Simulation summary

DFT-r2SCAN predicts that zinc-blende CdS [F-43m] has a G_VRH of 17.07 GPa, a VRH-averaged elastic modulus E of 46.86 GPa, a stiffness matrix element C11 of 73.65 GPa, a stiffness matrix element C12 of 55.33 GPa and a stiffness matrix element C44 of 25.85 GPa. Experimentally, CdS (P63mc) has a shear modulus of 15 GPa and a Young's modulus of 41 GPa (polycrystal, 298 K).

SevenNet-0 (machine-learned potential) gives Cu₃Ni [Pm3̄m] a volume of 12 Å^3/atom.

PET-OMat-S (machine-learned potential) predicts that GeSi14C [P3m1] (-0.8% uniaxial strain along [11-20]) has a strain energy per atom of 0.628 meV atom⁻¹ and a uniaxial normal stress (compression negative) of -1.230 GPa.

revPBE predicts that K [Im3̄m] has a volume of 67 Å^3/atom. In the lab, it shows a volume of 72.23 Å³/atom (78 K, diffraction).

PBE+D3(BJ) predicts that strontiofluorite (SrF₂) ((110) biaxial strain, ε = -1.6%) has a volume of 16 Å^3/atom. Experiment gives unstrained SrF2 (Fm-3m) a volume of 16.26 Å³/atom (diffraction).

PET-OMat-S (machine-learned potential) gives BeO [P42/mnm] (-2% biaxial strain in the (001) plane) a volume of 7 Å^3/atom. In the lab, unstrained BeO (P42/mnm) shows a volume of 6.97 Å³/atom (diffraction).

MACE-MPA-0 (machine-learned potential) gives LaFeSc₂O₆ [I4̄2m] (remark: not the ground state; without LO-TO splitting) a highest Γ-point phonon frequency of 776 cm-1.

GLLB-SC predicts that Y₂SiGeO₇ [Cm] (-3% [010] uniaxial strain) has a theoretical smallest direct gap of 8.045 eV.

DFT-PBEsol gives CaTlBi [F4̄3m] a lowest zone-centre optic mode frequency (negative when imaginary) of 82.03 cm-1.

DFT-PBE predicts that CdZnSeTe [P3m1] ((101̄0) biaxial strain, ε = -1.5%) has a strain energy per atom of 3.411 meV atom⁻¹ and a ⟨σ∥⟩ (tension positive) of -1.183 GPa.

MACE-MPA-0 (machine-learned potential) gives Heusler Ni2MnSn [Fm-3m] a volume of 14 Å^3/atom. Experimentally, it has a volume of 13.91 Å³/atom (diffraction).

SCAN predicts that SiGe [P3m1] has a volume of 21 Å^3/atom.

DFT-PBEsol gives MgZn₄S₄Se [R3m] a mh* (harmonic average over directions) of 0.524 m_0.

DFT-PBEsol gives Ga2Al2P3As [Amm2] (+5.4% shear strain between [001] and [010]) a theoretical band gap of 1.0 eV.

rigid-ion Morse (force field) predicts that Cu₂O [Pn3̄m] ((111) biaxial strain, ε = +2%) has a volume of 13 Å^3/atom. When unstrained Cu2O (Pn-3m) is measured, the volume is 12.96 Å³/atom (diffraction).

DFT-PBEsol predicts that Hf₂SnSiO₈ [I4̄m2] has an average electron effective mass of 0.54 m_0.

DFT-PBEsol predicts that HfTiN [Cmmm] (uniaxial strain ∥ [010]: -3%, transverse dimensions constant) has a mean NN distance of 2.099 Å, a shortest bond length from N to its first coordination sphere of 2.086 Å and a longest N–X distance (X = first-shell neighbor) of 2.172 Å.

r²SCAN+D3(BJ) gives PbHg2SnO5 [P3m1] an average DOS within approximately ±0.2 eV of the Fermi level of 0.163 states/eV per atom.

r²SCAN+D3(BJ) gives InB₂N₃ [P6̄m2] (fixed GaB₂N₃ cell) a mean NN distance of 1.764 Å and an average distance from the In site to its 3 nearest neighbors of 2.307 Å.

DFT-PBE gives Sr₂CaMoO₆ [Fm3̄m] (under 2 GPa pressure) (remark: doubtful) a mh* (harmonic average over directions) of 1.528 m_0.

rSCAN gives TiSiO4 [Cmmm] an average electron effective mass of 0.90 m_0.

revPBE predicts that Sc₂Ge₂Te₅ [P3̄m1] has a theoretical smallest direct gap of 0.770 eV.

DFT-PBE gives CsCl-type RuSi [Pm3̄m] a polycrystalline shear wave velocity of 3.524 km s⁻¹ and a Debye temperature from elastic constants of 503.3 K.

PBE+U gives BaSrTi₂O₆ [Amm2] (remark: doubtful) a volume of 13 Å^3/atom.